Calculated properties

cubic CdS in F-43m by DFT-r2SCAN => shear modulus (Hill average) 17.07 GPa, Young's modulus (Hill average) 46.86 GPa, elastic constant C11 73.65 GPa, elastic constant C12 55.33 GPa, elastic constant C44 25.85 GPa; vs lab value: CdS (P63mc): Young's modulus 41 GPa (polycrystal, 298 K); CdS (hexagonal, P63mc): shear modulus 15 GPa (polycrystal, 293 K)
CoMgO2 in R-3m by rigid-ion Morse (force field) => shear modulus (Hill average) 97.44 GPa, Young's modulus (Hill average) 243.9 GPa, elastic constant C11 298.5 GPa, elastic constant C12 99.79 GPa, elastic constant C13 93.02 GPa, elastic constant C33 304.7 GPa
zincblende GaP by DFT-PBEsol => shear modulus (Hill average) 53.22 GPa, Young's modulus (Hill average) 132.0 GPa, elastic constant C11 134.4 GPa, elastic constant C12 59.59 GPa, elastic constant C44 67.39 GPa; vs lab value: shear modulus 55.3 GPa (isotropic average of measured elastic constants), Young's modulus 142.9 GPa (zincblende, isotropic polycrystal average), C11 141.2 GPa (cubic ZnS structure), C12 62.03 GPa (zinc blende, 300 K), C44 70.5 GPa (single crystal, 298 K)
Ga2Al4SbAs5 in P3m1 by DFT-PBEsol (remark: doubtful) => shear modulus (Hill average) 28.35 GPa, Young's modulus (Hill average) 74.33 GPa, elastic constant C11 102.0 GPa, elastic constant C12 60.79 GPa, elastic constant C13 31.16 GPa, elastic constant C33 139.5 GPa